Q: What does r2SCAN+rVV10 give for RuWO<sub>4</sub> (Cmm2)?
A: The mass density is 8.91 g/cm^3 and the cohesive energy per atom is 6.22 eV atom⁻¹.

Q: What does r2SCAN+rVV10 give for La2MgTe4 (Fd-3m)?
A: The mass density is 5.00 g/cm^3 and the cohesive energy per atom is 4.43 eV atom⁻¹.

Q: What does r2SCAN give for Au<sub>2</sub>IrO<sub>3</sub> (Pm)?
A: The net magnetic moment μ is 0.01 μ_B/atom.

Q: What does HSE06 give for CuCrS2 (P63mc)?
A: The largest atom-resolved magnetic moment is 2.83 μ_B, the net magnetization is 0.00 T and the E(lowest non-FM order) − E(FM) is -2 meV per magnetic atom.
As measured, CuCrS2 (R3m) has an ordered moment of 2.37 μB (for Cr, by neutron diffraction).